Computed values

PBEsol predicts that AlPbRe in I4mm, No. 107 has an elastic constant C<sub>44</sub> of 113.0 GPa, a Voigt-Reuss-Hill Poisson ratio ν<sub>VRH</sub> of 0.222, an isotropic aggregate V<sub>P</sub> of 4.469 km/s, an isotropic aggregate V<sub>S</sub> of 2.673 km/s and an elastic Debye temperature θ<sub>D</sub> of 339.7 K.

PBEsol predicts that Al<sub>7</sub>Cu<sub>2</sub> in P-31m, No. 162 has a minimum optical phonon frequency ω<sub>min</sub> at the Γ point (imaginary modes negative) of 96.73 1/cm, an e-ph resistivity at room temperature (I ∥ c) of 6.471 μΩ·cm and an electron mean free path λ (300 K) of 13.48 nm.

HSE06+BSE gives CdF<sub>6</sub>Si in R-3, No. 148 (-1% biaxial strain in the (10-10) plane) an E<sub>b</sub>^exc of the direct-exciton ground state of 1.649 eV, a lowest bright exciton energy of 6.395 eV and a n at 589 nm including e–h interaction of 1.471.

PET-OMat-S (machine-learned potential) predicts that AgCCa<sub>2</sub>Ir in P4/mmm, No. 123 has a cell volume per atom of 21 Å³/atom.

r2SCAN gives RhTa in P4/mmm, No. 123 a density ρ of 15.09 g/cm³, a mean nearest-neighbour distance of 2.783 angstrom, a lattice parameter along the a axis of 2.857 angstrom, a unit-cell edge length c of 3.827 angstrom and an average of the 12 shortest interatomic distances from the Rh site of 2.807 angstrom.

Experiment gives unstrained SiO2 (amorphous, fused silica (transparent)) a thermal conductivity of 1.38 W/(m K). Experiment gives unstrained SiO2 (hexagonal) a thermal conductivity of 6.8 W/(m K) (in the basal plane, 298 K). Experiment gives unstrained SiO2 (low quartz, P3121) a thermal conductivity of 10.4 W/(m K) (single crystal, along c, 298 K). r2SCAN predicts that β-cristobalite silica in I-42d, No. 122 (+1% uniaxial strain along [110]) has a minimum optical phonon frequency ω<sub>min</sub> at the Γ point (imaginary modes negative) of 131.4 1/cm, an average lattice thermal conductivity at room temperature of 10.57 W m⁻¹ K⁻¹, a κ<sub>L</sub> (⊥ c, 300 K) of 10.90 W m⁻¹ K⁻¹, a c-axis lattice thermal conductivity at room temperature of 9.908 W m⁻¹ K⁻¹ and an average κ<sub>L</sub> at room temperature (isotopically pure) of 10.59 W m⁻¹ K⁻¹.

PBEsol predicts that O<sub>5</sub>Sc<sub>2</sub>Sr<sub>2</sub> in C2/m, No. 12 (at 2.5 GPa) has a static dielectric constant κ of 16.

PBEsol gives CdSn<sub>2</sub>Y in P4/mmm, No. 123 a formation enthalpy of -0.5 eV per atom.

EAM (force field) gives Ta<sub>2</sub>TiW<sub>3</sub> in Amm2, No. 38 a minimum optical phonon frequency ω<sub>min</sub> at the Γ point (imaginary modes negative) of 80.28 1/cm.

HSE06 gives SiSn<sub>2</sub>Ti<sub>6</sub> in P-62m, No. 189 a formation enthalpy of -0.5 eV per atom.

BEEF-vdW predicts that HfZrTiSe6 in P312 (at 2 GPa) has a cell volume per atom of 24 Å³/atom.

PBEsol gives Ni<sub>3</sub>PdSi<sub>8</sub> in Pm-3m, No. 221 an average DOS within approximately ±0.4 eV of the Fermi level of 0.290 states/eV per atom and an E<sub>mix</sub> (ref. NiSi<sub>2</sub> and PdSi<sub>2</sub>, both Fm-3m) of 13.46 meV/atom.

DD-RSH-CAM gives H4PbNCl3 in R3 (at 12 GPa) a calculated VBM–CBM gap of 5.1 eV.

PBEsol predicts that YAlO<sub>3</sub> (yttrium orthoaluminate) in P2<sub>1</sub>/m, No. 11 has an elastic Debye temperature θ<sub>D</sub> of 541.0 K.

PBEsol gives GaNbO<sub>4</sub> (gallium niobate) in I-4m2, No. 119 a K<sub>0</sub> of 181 GPa.

optB88-vdW gives Co<sub>4</sub>MnPd in P2/m, No. 10 a magnetization M of 1.7 μB per atom.

PET-OMAD-S (machine-learned potential) gives InGa4N3As2 in R3m an elastic constant C<sub>44</sub> of 37.03 GPa, a Voigt-Reuss-Hill Poisson ratio ν<sub>VRH</sub> of 0.337, an empirically estimated Vickers hardness of 5.559 GPa, an isotropic aggregate V<sub>P</sub> of 5.014 km/s, an isotropic aggregate V<sub>S</sub> of 2.487 km/s and an elastic Debye temperature θ<sub>D</sub> of 327.5 K.

PET-MAD-S 1.6 (machine-learned potential) gives RhSc<sub>5</sub> in C2/m, No. 12 (remark: without LO-TO splitting) a highest phonon wavenumber at q = 0 (without LO–TO splitting) of 247 1/cm.

r2SCAN predicts that Ca2Fe2Ge2C in C2/m has a lattice parameter along the a axis of 10.67 angstrom, a cell length b of 4.004 angstrom, a unit-cell edge length c of 7.002 angstrom, a density ρ of 4.989 g/cm³, a mean nearest-neighbour distance of 2.170 angstrom and a lattice parameter β (conventional cell) of 129.0 °.

LDA predicts that SiF<sub>4</sub> (silicon tetrafluoride) in I-43m, No. 217 (at 4 GPa) (remark: without LO-TO splitting) has a highest phonon wavenumber at q = 0 (without LO–TO splitting) of 943 1/cm.

Experiment gives MgH2 (P42/mnm) at ambient pressure a volume of 10.27 Å³/atom (diffraction). TM predicts that alpha-MgH2 in P42/mnm (at 3 GPa) has a cell volume per atom of 9 Å³/atom.

r2SCAN gives Pb4SeTe3 in P4/mmm a formation enthalpy of -0.5 eV per atom.

rVV10 predicts that ordered TiS<sub>0.5</sub>Se<sub>1.5</sub> in Pm, No. 6 (-3% uniaxial strain along [100]) has a cell volume per atom of 21 Å³/atom.

PBEsol gives BaNi<sub>2</sub>O<sub>6</sub>Sr in Fm-3m, No. 225 a largest single-site spin moment (m<sub>max</sub>) of 0.486 μ_B.